According to r2SCAN, vanadium monoarsenide in Cmcm has a volume of 16 Å³/atom. At the r2SCAN+rVV10 level, Ba₂Mn₂Be₂As₂Te₃ in I4̄m2 shows a volume of 25 Å³/atom. According to r2SCAN+rVV10, InGa₃Sb₄ in Pmn2₁ has a volume of 30 Å³/atom. According to r2SCAN, CoGaAl₂ in P6₃/mmc has a volume of 14 Å³/atom. At the r2SCAN level, oxovanadium(V) phosphate in P3m1 (non-spin-polarized) shows a volume of 15 Å³/atom. Measurements on VPO5 (Pnma) find a volume of 11.87 Å³/atom (diffraction). According to r2SCAN, AlMo₄N₅ in R3m has a volume of 10 Å³/atom. At the r2SCAN level, Ti₂Ru₂Si in P3̄m1 shows a volume of 14 Å³/atom. According to r2SCAN, MnCo₂Ir in P4/mmm has a volume of 12 Å³/atom. At the r2SCAN level, LaYGa2O6 in P4/mmm shows a volume of 11 Å³/atom. At the r2SCAN level, zirconium monoboride in Cmcm shows a volume of 14 Å³/atom. At the r2SCAN level, TaGe9 in Cmcm shows a volume of 22 Å³/atom. According to r2SCAN, Rb₂SrBeH₆ in P2₁ has a volume of 17 Å³/atom.